Calculated properties

AM05 gives ordered Pt2Ge0.75Si0.25 (Pmm2) a density of states N(E) averaged over approximately EF ± 0.4 eV of 0.388 states/eV per atom.

MACE-MPA-0 (machine-learned potential) gives baddeleyite-type HfO2 a ΔE relative to P42/nmc of -46.70 meV atom⁻¹.

DFT-r2SCAN predicts that rock-salt CrN (remark: not the ground state) has a density of states N(E) averaged over approximately EF ± 0.2 eV of 0.306 states/eV per atom, an average electron speed at the Fermi level of 2.695 10⁵ m/s, a spin polarization near the Fermi level of 73.43 % and a largest atomic spin magnetic moment of 2.892 μ_B. In the lab, it shows an ordered moment of 2.4 μB (for Cr, in the orthorhombic phase below the Néel point, by neutron diffraction).

DFT-PBEsol predicts that YBaCuRuO5 (P4mm) (-0.8% biaxial strain in the (001) plane) has a strain perpendicular to the (001) plane of 0.841 %.

DFT-PBE predicts that MoHfN2 (P3m1) (lattice fixed to that of TiMoN2) has a density of states N(E) averaged over approximately EF ± 0.2 eV of 0.357 states/eV per atom and an average electron speed at the Fermi level of 2.483 10⁵ m/s.

MACE-MPA-0+D3(BJ) (machine-learned potential) gives a two-dimensional structure of Bi2Se2Te (-1% in-plane biaxial strain) a strain-induced change in total energy of 1.426 meV atom⁻¹ and an average in-plane stress (tensile positive) of -0.757 N/m.

PET-OMAD-S+D3(BJ) (machine-learned potential) gives Pb2ZrSnO6 (Amm2) an energy relative to the Pmm2 ordering of -8.565 meV atom⁻¹.

DFT-PBEsol gives ordered InP0.5As0.5 (Pmm2) ((001)-plane biaxial strain: +4.5%) a maximum first-shell bond length around phosphorus of 2.600 angstrom and a strain perpendicular to the (001) plane of -5.241 %.

DFT-PBE predicts that hexagonal perovskite NiRbCl3 (under uniaxial strain of +2% in the [0001] direction) has a mean atomic volume of 26.4 Å^3/atom. Measurements on unstrained NiRbCl3 (P63/mmc) find a volume of 24.74 Å³/atom (diffraction).

DFT-r2SCAN predicts that Ca3Pb (Pm-3m) (-2% biaxial strain in the (110) plane) has a mass per unit volume of 4.378 g/cc, a mean nearest-neighbour distance of 3.497 angstrom, a smallest first-neighbour distance of calcium of 3.497 angstrom, a maximum first-shell bond length around calcium of 3.590 angstrom and a strain perpendicular to the (110) plane of 0.615 %.

EAM (force field) predicts that NiCu2 (I4/mmm) has a mean atomic volume of 11.5 Å^3/atom.

DFT-PBEsol predicts that AlGa2ScO6 (R3) has a computed smallest direct gap of 3.756 eV.

DFT-PBE gives CuAu-ordered In0.5Ga0.5Sb (P-4m2) an a of 4.537 angstrom, a unit cell dimension c of 6.459 angstrom, a mass per unit volume of 5.346 g/cc and a mean nearest-neighbour distance of 2.754 angstrom.

DFT-r2SCAN gives CSi7 (Amm2) (under uniaxial strain of +1% in the [010] direction) a density of states N(E) averaged over approximately EF ± 0.2 eV of 0.072 states/eV per atom.

rVV10 predicts that WO3 (Pm-3m) (+0.75% biaxial strain in the (110) plane) has a strain-induced change in total energy of 1.618 meV atom⁻¹ and a mean biaxial stress (tension positive) of 3.100 GPa.

DFT-PBE predicts that PbZn3Se2Te2 (R3m) has a formation energy from the elements of -0.34 eV per atom.

DFT-PBEsol gives 3C-SiC (F-43m) (under uniaxial strain of +1% in the [110] direction) a static dielectric constant ε0 of 10.4. When unstrained SiC (3C, F-43m) is measured, the static permittivity is 10.

DFT-PBEsol predicts that NbTaLi2O6 (R-3) (under uniaxial strain of -3.6% in the [0001] direction) has an a of 5.228 angstrom, a unit cell dimension c of 13.23 angstrom, a mass per unit volume of 6.103 g/cc, a mean nearest-neighbour distance of 1.977 angstrom, a smallest first-neighbour distance of tantalum of 1.976 angstrom and a maximum first-shell bond length around tantalum of 1.976 angstrom.

WC gives orthorhombic In2Ba2O5 (+2% strain along the [100] axis, no transverse cell relaxation) (remark: doubtful) a hole effective mass (harmonic mean over directions) of 0.746 m0.

vdW-DF-C09 predicts that CoMn3 (P4/mmm) (remark: doubtful) has a formation energy from the elements of 0.09 eV per atom.

CHGNet 0.3.0 (machine-learned potential) gives IrRu (P-6m2) ((0001) biaxial strain, ε∥ = -3.6%, ε⊥ = 0) (remark: without LO-TO splitting) a top zone-centre optical mode of 204 cm^-1.

DFT-PBEsol predicts that Au2CuSn3 (P-3m1) has an a of 4.267 angstrom, a unit cell dimension c of 16.04 angstrom, a mass per unit volume of 10.68 g/cc, a mean nearest-neighbour distance of 2.702 angstrom, a smallest first-neighbour distance of tin of 2.740 angstrom and a maximum first-shell bond length around tin of 2.843 angstrom.

DFT-PBE predicts that Ga2MgP2 (P6_3/mmc) has a mean atomic volume of 19.7 Å^3/atom.

PBE+D3 gives CeOTe (F-43m) a computed smallest direct gap of 0.743 eV.